Simulation summary

ordered FeAl0.5Ga0.5F5 [C2/m, no. 12]
functional: SevenNet-0 (machine-learned potential)
volume: 12.8 A^3/atom

PtTe [R-3m, no. 166]
functional: SevenNet-l3i5 (machine-learned potential)
volume: 23.7 A^3/atom
observed: volume 22.65 Å³/atom (diffraction)

Sb2SeTe2 [Cm, no. 8]
functional: HSEsol
calculated band gap: 0.34 eV
observed: Sb2SeTe2 (alloy, R-3m): band gap 0.24 eV (300 K, infrared transmission)

ordered AlP0.5As0.5 (11-20) surface [P3m1, no. 156], 7.9-Å-thick slab
functional: GGA-PBE
electron affinity (EA): 3.84 eV